DFT results

As measured, VFeO4 (P-1) has a volume of 12.85 Å³/atom (diffraction). r2SCAN+U predicts that triclinic VFeO$_{4}$ (P$\bar{1}$) has a mean atomic volume of 13.0 A^3/atom.
r2SCAN+U predicts that triclinic V$_{2}$LuO$_{6}$ (P$\bar{1}$) has a mean atomic volume of 11.7 A^3/atom.
r2SCAN gives cubic Mg$_{2}$BiO$_{4}$ (Fd$\bar{3}$m) a mean atomic volume of 12.3 A^3/atom.
In the lab, CuLaO3 (R-3c) shows a volume of 11.54 Å³/atom (diffraction). r2SCAN gives rhombohedral CuLaO$_{3}$ (R$\bar{3}$c) a mean atomic volume of 11.5 A^3/atom.
r2SCAN gives tetragonal MnYB (P4/nmm) a mean atomic volume of 16.8 A^3/atom.
Experiment gives CuSr2O2Br (R-3m) a volume of 22.21 Å³/atom (diffraction). r2SCAN+U+rVV10 gives rhombohedral CuSr$_{2}$O$_{2}$Br (R$\bar{3}$m) a mean atomic volume of 21.9 A^3/atom.
In the lab, In3Sc (Pm-3m) shows a volume of 22.18 Å³/atom (diffraction). r2SCAN gives AuCu3-type In$_{3}$Sc (Pm$\bar{3}$m) a mean atomic volume of 22.6 A^3/atom.
r2SCAN predicts that cubic SnZnNi$_{6}$ (Fm$\bar{3}$m) has a mean atomic volume of 11.9 A^3/atom.